{"compound": "NTi9", "space_group": "P6_3/mcm", "method": "r2SCAN meta-GGA", "volume [Å³ per atom]": 15.9}
{"compound": "Na2BaS2", "space_group": "P-3m1", "method": "r2SCAN meta-GGA", "volume [Å³ per atom]": 27.0}
{"compound": "LiS3Ta", "space_group": "C2/m", "system": "ISPIN = 1", "method": "r2SCAN meta-GGA", "volume [Å³ per atom]": 20.3}
{"compound": "LaCuS2", "space_group": "P21/c", "method": "r2SCAN meta-GGA", "volume [Å³ per atom]": 20.7, "measured": "volume 20.70 Å³/atom (diffraction)"}